Computed values

Q: What does r2SCAN+SOC give for K₂SrTa₂O₇ in I4/mmm, tetragonal (P = 6 GPa)?
A: The theoretical E_g^dir is 2.962 eV.

Q: What does M06-SX give for monoclinic VBiO₄ in C2/c, monoclinic?
A: The theoretical E_g^dir is 4.018 eV.

Task: estimate the B1WC result for sinoite (Si₂N₂O) (+4.5% biaxial (001) strain at constant perpendicular cell length).
Answer: theoretical E_g^dir 5.752 eV

Task: estimate the HSE06 hybrid DFT result for KHSe in I4mm.
Answer: theoretical E_g^dir 3.419 eV

Task: estimate the RS-DDH result for Mg3CdO4 in Imm2.
Answer: theoretical E_g^dir 4.567 eV

Q: What does N12 give for Cd₈SeTe₇ in P4̄2m, tetragonal (cell parameters taken from Hg₈SeTe₇)?
A: The theoretical E_g^dir is 0.535 eV.

Q: What does DD-r2SCANH give for cubic In₂O₃?
A: The theoretical E_g^dir is 3.509 eV.
When it is measured, the optical gap is 3.7 eV (roughly, the onset of strong absorption, above a weak onset, at an unstated temperature).

Q: What does evGW0@r2SCAN give for Cu₃TaS₃Se in R3m, rhombohedral?
A: The theoretical E_g^dir is 3.199 eV.

Task: estimate the HSE06 hybrid DFT result for K₂SiH₆ in P3̄m1, trigonal.
Answer: theoretical E_g^dir 3.076 eV

Task: estimate the HSE06 hybrid DFT result for β-Ga₂Se₃ in Cc, monoclinic (+4.5% biaxial (010) strain at constant perpendicular cell length).
Answer: theoretical E_g^dir 1.883 eV
Measurements on unstrained Ga2Se3 (β, Cc) find a band gap of 1.98 eV (300 K, electrical).

Q: What does rSCAN give for AlSeF in C2/m, monoclinic?
A: The theoretical E_g^dir is 4.041 eV.

Task: estimate the r2SCAN-L result for RbK₂Ag₃Sb₂ in R3̄m, rhombohedral.
Answer: theoretical E_g^dir 1.358 eV

Q: What does GGA-PBEsol give for Ga3Al2P4Sb in R3m (remark: doubtful: the gap is so narrow that the bands may be crossed or inverted)?
A: The theoretical E_g^dir is 0.025 eV.

Task: estimate the GGA-PBEsol result for Al₆P₃SbAs₂ in Cm, monoclinic.
Answer: theoretical E_g^dir 1.056 eV

Q: What does GW (G0W0 from HSE06) give for Na₄BaAs₂ in R3̄m, rhombohedral?
A: The theoretical E_g^dir is 1.356 eV.

Task: estimate the r2SCAN+rVV10 result for 2H-WTe₂ (+2.4% biaxial (0001) strain at constant perpendicular cell length).
Answer: theoretical E_g^dir 0.859 eV

Q: What does r2SCAN0 give for ScCoH₆ in R3̄m, rhombohedral?
A: The theoretical E_g^dir is 2.968 eV.

Task: estimate the HSE06 hybrid DFT result for GeSi₂ in I4₁/amd, tetragonal.
Answer: theoretical E_g^dir 1.082 eV

Task: estimate the TASK result for Li3NbO4 in I4/mmm.
Answer: theoretical E_g^dir 2.069 eV

Q: What does HLE17 give for SnC₇Si₄ in P1, triclinic?
A: The theoretical E_g^dir is 0.671 eV.

Task: estimate the B1WC result for 3R-InSe (P = 4.5 GPa).
Answer: theoretical E_g^dir 1.278 eV
When InSe (rhombohedral, R3m) at ambient pressure is measured, the smallest direct gap is 1.35 eV.

Q: What does DD-RSH-CAM give for cubic spinel CdIn₂O₄ (+2.4% isotropic strain within the (111) plane)?
A: The theoretical E_g^dir is 3.506 eV.

Task: estimate the LMBJ result for InAl₄As₂Sb₃ in Cm, monoclinic (+2% uniaxial strain parallel to [010]).
Answer: theoretical E_g^dir 1.463 eV

Q: What does M06-SX give for GeBr₄ in I4̄2m, tetragonal (cell parameters taken from SiBr₄)?
A: The theoretical E_g^dir is 4.950 eV.